Simulation summary

At the r2SCAN meta-GGA level, Cu3TaS4 (I-42m) shows a D<sub>calc</sub> of 5.55 g/cm³, a decomposition energy ΔE<sub>d</sub> (compound minus competing phases) of 59 meV per atom and an atomization energy per atom of 4.59 eV/atom. According to r²SCANh, tetragonal AlCu<sub>2</sub>GaS<sub>4</sub> (P-4m2, #115) has a theoretical E<sub>gap</sub> of 2.04 eV. At the r²SCAN+rVV10 level, hexagonal Cl<sub>9</sub>Cs<sub>3</sub>Zr<sub>2</sub> (P6<sub>3</sub>/mmc, #194) shows a cell volume per atom of 29.5 Å³ per atom. At the r2SCAN meta-GGA level, rhombohedral Br<sub>3</sub>CoH<sub>3</sub>O (R3c, #161) shows a magnetic moment per atom of 0.00 μ_B/atom. At the r2SCAN meta-GGA level, cubic AlF<sub>6</sub>Sc (Fm-3m, #225) shows a magnetic moment per atom of 0.00 μ_B/atom. According to r2SCAN meta-GGA, monoclinic F<sub>7</sub>RhSr (C2/m, #12) has a D<sub>calc</sub> of 3.88 g/cm³ and an atomization energy per atom of 3.91 eV/atom. According to r²SCAN+rVV10, TlCuCdTe₂ (thallium copper cadmium telluride) (I-4m2, No. 119) has a rigidity modulus of 8.8 GPa and a Young's modulus of elasticity of 24.2 GPa. At the r2SCAN meta-GGA level, trigonal Au<sub>6</sub>Bi<sub>2</sub>Ca (P3m1, #156) shows a formation enthalpy of -0.28 eV/atom. At the r2SCAN meta-GGA level, hexagonal B<sub>2</sub>Ni<sub>13</sub>Y<sub>3</sub> (P6/mmm, #191) (remark: the magnetic order is undecided) shows a highest magnetic moment on any atom of 0.49 Bohr magnetons, a magnetization of 0.00 T, a magnitude of the spin polarisation P at the Fermi energy of 0.0 % and a ferromagnetic stabilization energy relative to the lowest competing magnetic order of -2 meV per magnetic atom. In the lab, B2Ni13Y3 (phase not stated) shows a saturation moment per atom of 0.0139 μB (5 K, in 5 T, weak ferromagnetism). At the r2SCAN meta-GGA level, tetragonal Ni<sub>3</sub>Si (I-4, #82) shows a magnetic moment per atom of 0.00 μ_B/atom. At the r2SCAN meta-GGA level, RbAgPO4 (Pccm) shows a highest magnetic moment on any atom of 0.38 Bohr magnetons, a magnetization of 0.00 T and a ferromagnetic stabilization energy relative to the lowest competing magnetic order of -58.5 meV per magnetic atom. At the r2SCAN meta-GGA level, Sr2OsO5 (C2/c) shows a formation enthalpy of -2.22 eV/atom. At the r²SCAN+rVV10 level, tetragonal InRbTe<sub>2</sub> (I4/mcm, #140) shows a formation enthalpy of -0.90 eV/atom. At the HSE06 hybrid DFT level, PbPdF4 (I4/mcm) shows a magnetic moment per atom of 0.00 μ_B/atom. At the GGA-PBE level, rhombohedral Ir<sub>3</sub>Lu<sub>2</sub>Ni (R-3m, #166) shows a magnetic moment per atom of 0.00 μ_B/atom. According to r2SCAN meta-GGA, tetragonal Ga<sub>6</sub>Np (P4/nbm, #125) has a cell volume per atom of 19.2 Å³ per atom. According to r2SCAN meta-GGA, orthorhombic As<sub>4</sub>Ba<sub>2</sub>Mn<sub>3</sub> (Imm2, #44) has a theoretical E<sub>gap</sub> of 0.00 eV. According to HSE06 hybrid DFT, tetragonal F<sub>4</sub>FeRb<sub>2</sub> (I4/mmm, #139) has a decrease in HSE06 E<sub>g</sub> on switching to the FM configuration of 0.34 eV and a HSE06 energy gap of the FM spin configuration of 3.25 eV. At the GGA-PBE level, rhombohedral Al<sub>2</sub>Pa (R-3m, #166) shows a formation enthalpy of -0.08 eV/atom. According to PBE+U, monoclinic MgO<sub>4</sub>V<sub>2</sub> (P2<sub>1</sub>/c, #14) has a highest magnetic moment on any atom of 1.48 Bohr magnetons, a magnetization of 0.00 T and a ferromagnetic stabilization energy relative to the lowest competing magnetic order of -5 meV per magnetic atom. Experiment gives MgO4V2 (tetragonally distorted spinel, I-4m2) an ordered moment of 0.47 μB (for V, neutron diffraction). According to r2SCAN meta-GGA, hexagonal AlAuTi (P6<sub>3</sub>/mmc, #194) has a D<sub>calc</sub> of 9.19 g/cm³, an atomization energy per atom of 4.46 eV/atom and a Fermi-level density of states of 0.57 per eV per atom. According to r2SCAN meta-GGA, hexagonal Be<sub>3</sub>CrSc<sub>2</sub> (P6<sub>3</sub>/mmc, #194) (treated as non-magnetic) has a formation enthalpy of 0.12 eV/atom. According to r2SCAN meta-GGA, ScPdAs (F-43m) has a cell volume per atom of 18.9 Å³ per atom. According to r2SCAN meta-GGA, Ce2PtSi3 (P6/mmm) has a formation enthalpy of -1.06 eV/atom. According to HSE06 hybrid DFT, orthorhombic F<sub>3</sub>IPb<sub>2</sub> (Cmcm, #63) has a theoretical min. direct gap of 3.92 eV. According to r2SCAN meta-GGA, tetragonal AsAuCaPd<sub>2</sub> (P4/nmm, #129) has a magnetic moment per atom of 0.00 μ_B/atom. According to r²SCAN+rVV10, cubic CoFe<sub>2</sub>Ir (Fm-3m, #225) has a highest magnetic moment on any atom of 3.25 Bohr magnetons, a magnetization of 2.14 T, a magnitude of the spin polarisation P at the Fermi energy of 59 % and a ferromagnetic stabilization energy relative to the lowest competing magnetic order of 137 meV per magnetic atom. According to GGA-PBE, Mg2Hf7Os3Rh6 (P-3m1) has a D<sub>calc</sub> of 13.52 g/cm³, a decomposition energy ΔE<sub>d</sub> (compound minus competing phases) of 24 meV per atom, an atomization energy per atom of 6.73 eV/atom and a Fermi-level density of states of 0.50 per eV per atom. At the r2SCAN meta-GGA level, Rb3LaI6 (R3) shows a D<sub>calc</sub> of 3.54 g/cm³, a decomposition energy ΔE<sub>d</sub> (compound minus competing phases) of 35 meV per atom and an atomization energy per atom of 3.11 eV/atom. According to a Pourbaix diagram (r²SCAN+rVV10, with tabulated energies of ions and oxides), tetragonal Ag<sub>2</sub>Se<sub>4</sub>W (I-42m, #121) has a maximum fraction of atoms other than O and H dissolved or released as gas at pH 1 between −0.7 and 0.7 V of 86 %, a V(O-containing solid products)/V(parent) at maximum ΔG<sub>pbx</sub> over −0.7 to 0.7 V, pH 1 of 0.0 and a maximum aqueous decomposition free energy ΔG<sub>pbx</sub> between −0.7 and 0.7 V at pH 1 of 0.68 eV/atom. According to r2SCAN meta-GGA, tetragonal K<sub>2</sub>Na<sub>2</sub>S<sub>4</sub>Ti (P-4, #81) has a cell volume per atom of 26.6 Å³ per atom. At the r2SCAN meta-GGA level, GdIr2Si (Cmcm) shows a formation enthalpy of -1.08 eV/atom.